SevenNet-l3i5 (machine-learned potential) run on NbTlBa2O6 (No. 225) finished: compression modulus = 117 GPa
DFT-PBEsol run on Au2ThCs2Se4 (No. 12) finished: heat of formation = -1.06 eV atom⁻¹
rVV10+SOC run on MnFe2Co3 (P2/m) finished: density of states N(E) averaged over approximately EF ± 0.2 eV = 1.445 states/eV per atom, maximum site-projected spin moment = 1.582 μ_B, maximum magnitude of the site-projected orbital moment = 0.039 μ_B
vdW-DF-cx+U run on BiAgCd (No. 186), in the unit cell of SrAgBi finished: density of states N(E) averaged over approximately EF ± 0.2 eV = 0.329 states/eV per atom
DFT-PBEsol run on ilmenite TiMgO3, uniaxial [1-100] strain of -1.2% finished: softest optical mode frequency at q = 0 (negative if unstable) = 222.1 cm-1, mean electronic dielectric constant ε∞ = 4.748, directionally averaged long-wavelength refractive index = 2.179; vs experiment: unstrained TiMgO3 (geikielite (hexagonal), R-3): refractive index 2.19 (mean index)
GW (G0W0@r2SCAN) run on GaAl3In2As4P2 (No. 8) finished: calculated energy gap = 1.55 eV
PET-OMat-S (machine-learned potential) run on VZrB4 (No. 71) finished: heat of formation = -0.77 eV atom⁻¹
BEEF-vdW run on NbLaCaBaO6 (No. 82) finished: heat of formation = -3.08 eV atom⁻¹
DFT-PBEsol run on Ti3Al (I4/mmm) finished: density of states N(E) averaged over approximately EF ± 0.2 eV = 1.045 states/eV per atom, Fermi-surface average of vF = 2.275 10⁵ m/s, Voigt–Reuss–Hill shear modulus = 68.24 GPa, Young's modulus (Voigt–Reuss–Hill average) = 171.9 GPa, total energy with respect to the P63/mmc structure = 27.64 meV/atom, Poisson's ratio (Voigt–Reuss–Hill average) = 0.260; vs experiment: Ti3Al (P63/mmc): shear modulus 59 GPa, Poisson's ratio 0.31 (polycrystal, 298 K); Ti3Al (α2, P63/mmc): Young's modulus 145 GPa
HSEsol run on GePtO4 (No. 109) (remark: without LO-TO splitting) finished: ω_max(Γ) = 887 cm-1
DFT-PBEsol run on FeNi5 (P-62m) (remark: without LO-TO splitting) finished: ω_max(Γ) = 309 cm-1
DFT-r2SCAN run on hexagonal Sb2Te (No. 164) finished: density of states N(E) averaged over approximately EF ± 0.2 eV = 0.071 states/eV per atom
DFT-r2SCAN run on CuIn5S4Se4 (P-42m) finished: heat of formation = -0.68 eV atom⁻¹
DFT-r2SCAN run on Ge9C (R3m) finished: softest optical mode frequency at q = 0 (negative if unstable) = 51.16 cm-1
evGW@r2SCAN run on HgZnSe2 (Cm), at 2 GPa finished: calculated energy gap = 1.00 eV
r2SCAN+rVV10 run on PbSrO3 (No. 148) finished: effective mass of electrons = 0.37 m_0